Ba2MnMoO6 (Fm-3m), +4.5% isotropic strain within the (001) plane
functional: rSCAN
maximum local spin moment: 4.115 Bohr magnetons
expt.: unstrained Ba2MnMoO6 (Fm-3m): ordered moment 3.87 μB (for Mn, 1.5 K, neutron powder diffraction)

TaTiN2 (P4/mmm), +1.6% isotropic strain within the (001) plane
functional: DFT (LDA)
a-axis length: 3.077 angstrom
c: 4.247 angstrom
ρ_calc: 10.61 g/cc
mean NN distance: 2.124 angstrom
shortest bond length from N to its first coordination sphere: 2.124 angstrom
distance from nitrogen to the furthest atom in its first coordination sphere: 2.175 angstrom